Computed values

When Ti4PtSi3 (space group Pm) (+3% strain along [001], no Poisson relaxation) is calculated with DFT (PBE), the mean distance to the nearest neighbour is 2.521 Å, the shortest distance from Pt to its first shell of neighbours is 2.439 Å and the longest distance from Pt to its first shell of neighbours is 2.865 Å.
We ran GW (G0W0 from PBE) on BaSrTi2O6 (space group P4/mmm) and found that its calculated band gap is 3.10 eV. When BaSrTi2O6 (alloy, Pm-3m) is measured, the band gap is 3.46 eV (film, optical absorption edge).
We ran Stillinger-Weber (force field) on ordered Hg0.75Zn0.25Se0.25Te0.75 (space group R3m) and found that its elastic constant C44 is 15.70 GPa, its Poisson's ratio (Hill average) is 0.339, its longitudinal speed of sound in a polycrystal is 3.072 km/s, its transverse speed of sound in a polycrystal is 1.518 km/s and its elastic Debye temperature is 161.7 K.
We ran PBE+D3 on Mg3P2 (space group P-3m1) (ε_biax = +1% in the (0001) plane) and found that its calculated smallest direct gap is 1.672 eV. Measurements on unstrained Mg3P2 (Ia-3) find a band gap of 1.6 eV (approximate value).
When Sr2PbTiO6 (space group P4/mmm) is calculated with SCAN, the calculated band gap is 0.66 eV.
We ran DFT (LDA) on 2H-WSe2 (ε_biax = +2% in the (0001) plane) and found that its energy relative to the unstrained cell is 11.08 meV/atom and its mean in-plane stress, positive in tension is 4.606 GPa.
When Li2Mg (space group Cmcm) (on the lattice of Li2In) is calculated with DFT (PBE), the density of states within about 0.2 eV of the Fermi level is 0.465 states/eV per atom.
When MoNbTe4 (space group P-6m2) is calculated with DFT (LDA), the volume is 24.4 Å³/atom.